DFT results

Measurements on unstrained V2Ba3O8 (R-3m) find a band gap of 3.57 eV (powder, UV-vis diffuse reflectance). We ran r²SCAN+SOC on gurimite (V2Ba3O8) ((0001) biaxial strain, ε∥ = -1.5%, ε⊥ = 0) and found that its computed minimum vertical band gap is 4.389 eV.